crystal, space group, functional, remark, mean atomic volume [Å³/atom], lab value
NiSi, Pmmn, GGA-PBEsol, -, 11.3, NiSi (Pnma): volume 12.10 Å³/atom (diffraction)
MgSe, Cm, PET-OMAD-S+D3(BJ) (machine-learned potential), -, 25.3, -
HfTaS2Se2, Cm, r²SCAN+D3(BJ), -, 22.1, -
Zn2Cu2Rh2ZrHf, C222, r²SCAN, -, 15.0, -
ZnSrOTe, P6_3mc, r²SCAN, -, 23.5, -
Au4Ba2SiGeS4Se4, P2, DFT-LDA, -, 24.2, -
AlCuBr4, C2, PET-OMat-S (machine-learned potential), -, 32.2, "AlCuBr4 (P-42c): volume 29.04 Å³/atom (293 K, diffraction)"
Cs3Ho2YSe6, C2/m, GGA-PBEsol, not the ground state, 31.2, -
Ga2In2PSb3, P3m1, r²SCAN+D3(BJ)-ATM, -, 29.2, -
Al2Mo3NiB4, Cm, SOGGA, -, 10.6, -
Cs3Cl2Br, P-3m1, GGA-PBEsol, -, 42.6, -
ScClI2, C2/m, vdW-DF-cx, -, 35.2, -
MgTeMoO6, P2_12_12, r²SCAN+rVV10, -, 12.9, "volume 13.12 Å³/atom (296 K, diffraction)"
RuCo3Rh2, P-1, r²SCAN, doubtful, 12.5, -
Al6Sc2Y, P6/mmm, GGA-PBEsol, -, 18.9, -
CoIr2Zr, C2/m, HSE, -, 14.4, -
InBaP, P4/nmm, GGA-PBEsol, -, 31.7, -
LaO2, P-1, r²SCAN, -, 16.2, -
K4CuAgSbBi, Cm, N12, -, 34.3, -
vacancy-ordered double perovskite ZrCs2Cl6, -, HSE, -, 33.7, volume 31.31 Å³/atom (diffraction)
Ir2Nb, P-1, PET-OMat-S (machine-learned potential), -, 15.6, -
KBaHgSb, F-43m, HSE, -, 36.4, -
Sc2O3, R-3c, HSE, -, 11.7, Sc2O3 (Ia-3): volume 11.92 Å³/atom (diffraction)
Ir2CoGe4, C2/m, GGA-PBEsol, -, 16.1, -